1. ZB InP, -2% biaxial strain in the (001) plane: DFT (LDA) cell volume per atom 24.6 Å^3/atom; vs measured: unstrained InP (F-43m): volume = 25.03 Å³/atom (diffraction)
2. beta-N4Si3, at 6 GPa: GFN1-xTB (tight binding) cell volume per atom 11.0 Å^3/atom; vs measured: N4Si3 (P63/m) at ambient pressure: volume = 10.42 Å³/atom (diffraction)
3. C3Si2 in R3m, -1% biaxial strain in the (11-20) plane: DFT (PBEsol) out-of-plane strain ε⊥ for the (11-20) orientation 0.396 %
4. BaCaO6Zr2 in Imm2: MACE-MPA-0 (machine-learned potential) cell volume per atom 14.5 Å^3/atom
5. ilmenite-type NiO3Ti: DFT (PBEsol) (remark: doubtful) largest local spin magnetic moment μ_spin 1.485 Bohr magnetons; vs measured: ordered moment = 2.25 μB (ilmenite, for Ni)
6. Al2Ga2InP5 in Imm2: revTPSS orientationally averaged effective hole mass (harmonic average) 0.278 m_0
7. Al2InN3 in P3m1, on the lattice of GaAl2N3: GW (G0W0 from PBE) computed VBM–CBM gap 2.67 eV
8. NaO6YZr2 in Amm2, at 1.5 GPa: r2SCAN+D3(BJ) cell volume per atom 13.7 Å^3/atom
9. ordered Hf0.4Zr0.6O2 in R-3m: SevenNet-l3i5+D3(BJ) (machine-learned potential) bulk modulus 243 GPa
10. ordered Hf0.8Zr0.2O2 in C2/m: DFT (PBE) (remark: doubtful) orientationally averaged effective hole mass (harmonic average) 0.732 m_0
11. ordered Ge0.5Si0.5O2 in Cmmm, +2% biaxial strain in the (100) plane, other dimensions held: GW (G0W0 from PBE) computed VBM–CBM gap 4.76 eV
12. AsMn2 in P4/nmm, spins ferromagnetic: DFT (PBEsol) (remark: doubtful) formation enthalpy -0.13 eV/atom
13. InN3ScY in Cm, +4.5% shear strain between [001] and [010]: PBEsol0 computed VBM–CBM gap 2.60 eV
14. Ga2O6SrZr in R32: MACE-MPA-0 (machine-learned potential) (remark: without LO-TO splitting) highest Γ-point phonon frequency 708 cm^-1
15. ordered Mg0.5Zn0.5O in Cm, +2.4% uniaxial strain along [010]: DFT (PBEsol) computed minimum vertical band gap 1.764 eV; vs measured: Mg0.5Zn0.5O (alloy, P63mc): band gap = 4.5 eV (film)
16. GePtSb2Te5 in P3m1: rev-vdW-DF2 formation enthalpy -0.10 eV/atom